We ran rSCAN on a two-dimensional crystal of AlCl3 in No. 12 (1L) and found that its me* is 1.31 m_e.
When Hf2O16PbSi4Sn in No. 44 is calculated with DFT-PBEsol, the me* is 0.34 m_e.
We ran DFT-PBE on Ge2HfN8Si3 in No. 6 and found that its me* is 0.43 m_e.
We ran DFT (r2SCAN) on AlGaIn2Sb4 in No. 121 and found that its me* is 0.04 m_e.
When S5Se3Sn4 in No. 160 is calculated with DFT (LDA), the me* is 0.31 m_e.
We ran DFT-PBE on Cl3GeI3InTl in No. 160 (remark: doubtful: the gap is so narrow that the bands may be inverted) and found that its me* is 0.21 m_e.
When Ga2S2SeTeTl2 in No. 28 is calculated with DFT-PBE, the me* is 0.32 m_e.
We ran vdW-DF-cx on AlInN6Sc4 in No. 65 (remark: doubtful) and found that its me* is 0.25 m_e.
When rutile HfO2 is calculated with DFT (r2SCAN), the me* is 0.77 m_e.
We ran revPBE+D3(BJ) on a two-dimensional crystal of H2Mg4O5 in No. 164 (1L) (remark: doubtful) and found that its me* is 0.91 m_e.
When carobbiite (FK) is calculated with rSCAN, the me* is 0.55 m_e.
When bismuthinite (Bi2S3) in Pnma is calculated with DFT (LDA), the me* is 0.48 m_e. When it is measured, the electron mass is 0.76 m_e (polycrystal, 3.4e+19 carriers per cm³, 295 K).
We ran rSCAN on Li4GeS2O2 in Cmcm and found that its me* is 0.73 m_e.
When KO3RbSn2 in No. 166 is calculated with DFT (r2SCAN), the me* is 0.30 m_e.
We ran DFT-PBEsol on O8SiSn3 in No. 3 and found that its me* is 0.21 m_e.
We ran DFT (r2SCAN) on Al3As8Ga2In3 in No. 6 and found that its me* is 0.09 m_e.